monoclinic Hf4CuGe4 (11-2) surface (C2/m, no. 12) | PET-MAD | non-dissociative H2O adsorption energy for structures optimised and evaluated with a machine-learning interatomic potential -1.12 eV
monoclinic Ag2HgSiSe3S (Cm, no. 8), nickel at an interstitial site (Ni_i) | the study of a defect (r2SCAN+rVV10, against HSE06's band edges) | defect formation energy (DFE) with E_F at the center of the band gap, under defect-favoring growth conditions 1.18 eV | interstitial E_f at E_F = E_g/2 (elemental chemical potential) 0.76 eV
Ca2NiPtP2 (Pmc21), interstitial Mg | r²SCAN | interstitial magnesium binding energy -1.55 eV | voltage on addition of one Mg atom -0.77 V | relaxation volume Ω_rel of an interstitial magnesium atom 11.2 Å^3 | change in the cell's net magnetic moment due to a single magnesium interstitial 0.00 μ_B
hexagonal Hf3Se2 (P63/mmc, no. 194) | r2SCAN+rVV10 | mass per unit volume 11.49 g cm⁻³ | decomposition energy (negative if stable) -1 meV atom⁻¹ | cohesive energy 6.22 eV/atom | D(E_F) 0.21 per eV per atom
orthorhombic KCr(PO4)F (Pna21, no. 33) | r2SCAN+U | formation energy from the elements -2.69 eV/atom
tetragonal Ag2BeSiTe4 (I-4, no. 82) | the study of doping limits (r2SCAN, against HSE06's band edges) | n-type doping limit below the conduction band minimum 0.96 eV | E_F − E_V at the p-type doping limit -0.12 eV | larger of the doping-limit offsets E_C − E_lim(n) and E_lim(p) − E_V 0.96 eV
monoclinic La24ThTi11O60 (Pm, no. 6) | HSE | calculated fundamental gap including spin–orbit effects 5.02 eV
pyrochlore gadolinium hafnate (110) surface | r2SCAN+rVV10 | E_surf 1.67 J/m^2
MoNCl3 (P-1) | r²SCAN | magnetic moment 0.00 μ_B/atom
monoclinic Cu2ZnSiTe2Se2 (C2, no. 5) | r²SCAN | ion-clamped dielectric constant (r²SCAN) 9.72
tetragonal Fe8Ga (110) surface (I4/mmm, no. 139) | r²SCAN | E_surf 2.16 J/m^2
hexagonal InTaSe2 (P-6m2, no. 187) | GGA-PBEsol | magnetic moment 0.00 μ_B/atom
cubic Ag3TaTe4 (100) surface (P-43m, no. 215) | r²SCAN | ionization potential (IP) 4.47 eV
orthorhombic Ga2AlN3 (Cmc21, no. 36) | DD-RSH-CAM | calculated band gap energy E_g from DD-RSH-CAM 4.59 eV; vs experimental value: Ga2AlN3 (alloy, P63mc): band gap 4.09 eV (film, photoluminescence peak)
triclinic Ti7SnO16 (P1, no. 1), start: r²SCAN | GW (G0W0@r2SCAN) | calculated VBM–CBM gap 4.21 eV
orthorhombic Ca2Au3Ga5 (101) surface (Ibam, no. 72) | r²SCAN | ΔE_ads of undissociated H2O at the r²SCAN level -0.80 eV
kesterite-type Cu2ZnGeTe4, no spin | HSE | formation energy from the elements -0.31 eV/atom
CuIn2PSe2 (I-4m2), (001) surface | r2SCAN+rVV10 (remark: may be polar) | E_surf 1.15 J/m^2
triclinic Sc24Al40O95S (P1, no. 1) | a fit to the RPA's screening (on r2SCAN's bands) | inverse screening length μ 1.43 Å⁻¹
tetragonal Li2PtSn2 (I41/amd, no. 141) | r2SCAN+rVV10 | calculated VBM–CBM gap 0.00 eV
hexagonal LaPd2In (P63/mmc, no. 194) | r²SCAN | volume per atom 22.1 Å3/atom; vs experimental value: volume 21.84 Å³/atom (293 K, diffraction)
spinel zinc aluminum sulfide | DD-r2SCANH with spin-orbit coupling | calculated VBM–CBM gap 3.92 eV; vs experimental value: band gap 3.42 eV (spinel)
cubic Ta3Al (Pm-3n, no. 223) | r²SCAN | modulus of rigidity (G) 38 GPa | E 107 GPa
orthorhombic dititanium nitride (011) surface (Cmcm, no. 63) | GGA-PBEsol | E_surf 2.22 J/m^2